open-framework Si (Si24) was studied in vdW-DF-C09, where its bulk modulus equals 79 GPa. When it is measured, the bulk modulus is 91 GPa (powder, synchrotron X-ray diffraction in a diamond anvil cell). A sheet of BiSbTe3 (+1.5% biaxial strain in its plane) was studied in PBE+D3(BJ), where its hole mass (harmonic mean over directions) equals 0.641 m_e.